Simulation summary

At the HSE06+D3(BJ) level, ZrHf2S2Se4 (space group No. 156) shows a bulk modulus B of 44 GPa.
At the HSE06 level, aluminum selenide (space group No. 9) (-2% (001) biaxial strain) shows a volume per atom of 24.6 Å3/atom. Measurements on unstrained Al2Se3 (Cc) find a volume of 24.63 Å³/atom (diffraction).